| crystal | space group | case | experimental value | theory | remark | result |
|---|---|---|---|---|---|---|
| β-osmium tetraphosphide | - | (001)-oriented surface, t_film = 18.7 Å | - | optB88-vdW | - | electron affinity χ 4.8 eV |
| CdZn5S2SeTe3 | Cm | - | - | HSE06 | - | calculated energy band gap 1.8 eV |
| Ba-Pd-Zn compound BaPdZn2 | Cmcm | (110)-oriented surface, t_film = 11.8 Å | - | r2SCAN+SOC | - | E_vac − EF 3.6 eV |
| Hf3AlN2 | P63/mmc | - | - | r2SCAN | - | electronic DOS in a window of about ±0.4 eV centered on the Fermi energy 0.338 states/eV per atom |
| Al2Ga2NP3 | P3m1 | (11-20)-oriented surface, t_film = 3.7 Å | - | PBEsol | - | specific surface energy 0.5 J m-2 |
| Co2AsTe2 | P6_3/mmc | isolated sheet, 4-layer | - | rVV10 | - | electronic DOS in a window of about ±0.2 eV centered on the Fermi energy 0.564 states/eV per atom |
| aluminum niobate | C2/c | (110)-oriented surface, t_film = 8.6 Å | - | HSE06 | - | calculated energy band gap 3.9 eV |
| Nb4SiC2P | P-6m2 | tin-for-silicon substitution, substitution level 1/4 | - | PBEsol+DMFT | - | largest long-lived d-shell local moment in the paramagnetic state 0.094 μ_B; largest instantaneous d-shell moment m_inst 1.694 μ_B |
| CoPS | Pmn21 | neutral P vacancy, 24-atom cell | - | r2SCAN | - | average outward displacement of the defect's nearest neighbors 0.025 Å; greatest distance moved by any host atom 0.160 Å |
| Ni2Cu3Al3 | P-62m | neutral C interstitial, 24-atom cell, from the pure elements | - | r2SCAN | - | energy of formation 2.3 eV |
| CsYSnCl6 (cesium yttrium tin chloride) | P312 | (11-20)-oriented surface, t_film = 7.2 Å | - | PBEsol | - | specific surface energy 0.1 J m-2 |
| RhIn4 | P4/mmm | (001) surface, 12.0 Å film | - | PET-MAD-S 1.6 (machine-learned potential) | - | specific surface energy 0.6 J m-2 |
| SrCu | R-3m | - | - | BEEF-vdW | - | electronic DOS in a window of about ±0.2 eV centered on the Fermi energy 0.579 states/eV per atom |
| Sc-Zr-Rh compound ScZrRh2 | Fm-3m | indium-for-zirconium substitution, substitution level 1/8 | - | r2SCAN+D3(BJ)-ATM+SOC | - | substitution energy 0.1 eV |
| Nb-Mo compound Nb4Mo | I4/m | (110)-oriented surface, t_film = 5.1 Å | - | HSE06 | doubtful: it includes the strain energy of another functional's geometry | specific surface energy 2.7 J m-2 |
| Sc4BBi2 | I4/mmm | (001)-oriented surface, t_film = 7.5 Å | - | r2SCAN | - | electronic DOS in a window of about ±0.2 eV centered on the Fermi energy 0.764 states/eV per atom |
| low quartz (silica) | - | antimony-for-silicon substitution, Sb doping level: 11.1% | - | r2SCAN | - | lattice parameter a 5.034 Å; c 5.357 Å; mean distance between the dopant and its 4 nearest neighbours 1.958 Å; relative change in volume per atom 7.178 % |
| Ti-Mo compound Ti4Mo5 | Fmmm | - | - | SCAN+rVV10 | - | electronic DOS in a window of about ±0.4 eV centered on the Fermi energy 1.163 states/eV per atom |
| PbBPO5 | P3121 | neutral H interstitial, 24-atom cell, from the pure elements | - | MACE-MPA-0 (machine-learned potential) | - | energy of formation -0.2 eV |
| Mg-Au-Zn compound MgAu6Zn5 | Immm | - | - | r2SCAN | - | electronic DOS in a window of about ±0.4 eV centered on the Fermi energy 0.221 states/eV per atom |
| FeGe2 | I4/mcm | Cr substituting for Ge, 1 in 16 | - | r2SCAN | doubtful | net spin magnetic moment per cell 16.89 μ_B |
| ordered AlP0.25As0.75 | Pmn2_1 | - | - | M11-L | - | calculated largest gap near EF 2.220 eV; calculated E_gap (HOMO-LUMO) 2.220 eV |
| Ag-In-Bi compound Ag9In2Bi | P4/mmm | neutral interstitial indium, 24-atom supercell, elemental reference states | - | PET-OMat-S (machine-learned potential) | doubtful: the cell, or its vacuum, may be too small for this result | energy of formation 1.5 eV |
| Co-Ni compound CoNi3 | C2/m | - | - | EAM (force field) | - | mean atomic volume 11 A^3/atom |
| Mo-Ni compound Mo3Ni | Pm-3n | neutral nickel monovacancy, 32-site supercell | - | r2SCAN | - | electronic DOS in a window of about ±0.4 eV centered on the Fermi energy 1.033 states/eV per atom |
| Zr6Sc2SO | Fm-3m | - | - | PBEsol | - | mean atomic volume 20 A^3/atom |
| Ca2Pd6Sb3 | P-62m | - | - | r2SCAN+rVV10+SOC | - | electronic DOS in a window of about ±0.4 eV centered on the Fermi energy 0.354 states/eV per atom |
| Y-Pt-Al compound YPt5Al2 | I4/mmm | - | a = 4.075, c = 14.948 Å (polycrystal, Guinier powder X-ray diffraction) | r2SCAN | - | lattice parameter a 4.092 Å; c 15.09 Å; theoretical density 14.70 g cm⁻³; nearest-neighbor distance averaged over all atoms 2.654 Å; shortest interatomic distance 2.574 Å |
| Ba-Zn compound Ba2Zn | I4/mcm | (101)-oriented surface, t_film = 13.7 Å | - | PBEsol | - | E_vac − EF 2.5 eV |
| InAl2Ga3Sb3As3 | P1 | - | - | PBEsol | - | alloy formation enthalpy from the Pmm2 parent compounds GaInSbAs and GaAlSbAs 1.011 meV per atom |
| Mg6Ga2N | Fm-3m | (111) surface, 5.0 Å film | - | PET-OMAD-S (machine-learned potential) | - | specific surface energy 0.7 J m-2 |
| Hf4BC3 | Pm-3m | neutral hafnium monovacancy (next to 6 C), 32-atom supercell, elemental reference states | - | PBEsol | - | energy of formation 10.0 eV |